tetragonal YOCl by vdW-DF3-opt2 => atomic volume 16.7 A^3/atom [observed: volume = 16.75 Å³/atom (diffraction)]
CsCuTeO3 in P21/m by r²SCAN => atomic volume 21.2 A^3/atom
K2CaAs2 in Immm by r2SCAN+rVV10 => atomic volume 30.3 A^3/atom
Bi₂TeO₆ in P2₁/c by r2SCAN+D4 => atomic volume 13.1 A^3/atom
defect chalcopyrite CdGa₂Te₄ by r²SCAN => atomic volume 32.8 A^3/atom [observed: volume = 31.32 Å³/atom (diffraction)]
Li₂Cu₂CoO₅ in C2/m by r2SCAN+U => atomic volume 8.5 A^3/atom
RbHgScSe₃ in C2/m by r2SCAN+rVV10 => atomic volume 30.7 A^3/atom
Mg₃In₂P₄ in P3̄m1 by r²SCAN => atomic volume 22.6 A^3/atom